DFT results

GdAlCl<sub>6</sub> (gadolinium aluminum chloride) (space group C2); HSE; calculated minimum direct energy gap: 5.66 eV
C5H13ClN2O2S (space group P21/m); HSE; calculated minimum direct energy gap: 6.88 eV; calculated band gap with SOC: 6.88 eV
RbUO<sub>3</sub>Cl (space group P2<sub>1</sub>/m); HSE; calculated minimum direct energy gap: 3.82 eV; calculated band gap with SOC: 3.23 eV; calculated min. direct gap (incl. SOC): 3.23 eV
C<sub>30</sub>H<sub>30</sub>Gd<sub>2</sub>N<sub>2</sub>O<sub>16</sub> (space group P-1); HSE; calculated minimum direct energy gap: 4.42 eV
ZnCr2O4 (space group Fd-3m); GW (G₀W₀@r2SCAN); calculated minimum direct energy gap: 3.94 eV; calculated band gap with SOC: 3.94 eV; spectral weight of the quasiparticle peak at the VBM: 0.72; quasiparticle renormalization factor Z at the CBM: 0.74
Cs2GdTmS4 (space group P-3m1); HSE (remark: 4f levels left out); calculated minimum direct energy gap: 3.07 eV
BaCuN (space group C2/c); HSE; calculated minimum direct energy gap: 0.56 eV; calculated band gap with SOC: 0.56 eV; calculated min. direct gap (incl. SOC): 0.56 eV
RbLiBeH<sub>4</sub> (rubidium lithium beryllium hydride) (space group P2<sub>1</sub>/m); HSE; calculated minimum direct energy gap: 6.08 eV; calculated band gap with SOC: 5.99 eV
RbRh<sub>5</sub>S<sub>8</sub> (rubidium rhodium sulfide) (space group C2/m); r²SCAN; calculated minimum direct energy gap: 0.98 eV
C<sub>8</sub>H<sub>5</sub>FeNO<sub>2</sub>S (space group P-1); HSE; calculated minimum direct energy gap: 4.06 eV; calculated band gap with SOC: 4.03 eV
KH2PO4 (space group Cc); HSE; calculated minimum direct energy gap: 7.20 eV; calculated band gap with SOC: 7.20 eV; vs lab value: KH2PO4 (I-42d): band gap 6.95 eV (298 K); KH2PO4 (tetragonal paraelectric, I-42d): band gap 7.6 eV
Li<sub>4</sub>VO<sub>4</sub>F (space group Cc); r²SCAN; calculated minimum direct energy gap: 4.53 eV
SrNiN<sub>3</sub> (strontium nickel nitride) (space group C2/m); HSE; calculated minimum direct energy gap: 1.82 eV; calculated band gap with SOC: 1.59 eV
Tm(SO4)(OH) (space group P21/c); HSE (remark: 4f levels left out); calculated minimum direct energy gap: 7.78 eV
Rb<sub>2</sub>Cu<sub>2</sub>NiF<sub>6</sub> (rubidium copper nickel fluoride) (space group C2/m); HSE; calculated minimum direct energy gap: 3.41 eV
Cs<sub>2</sub>MoI<sub>2</sub>Cl<sub>4</sub> (space group I4/mmm); r2SCAN+U+rVV10; calculated minimum direct energy gap: 0.87 eV; calculated band gap with SOC: 0.63 eV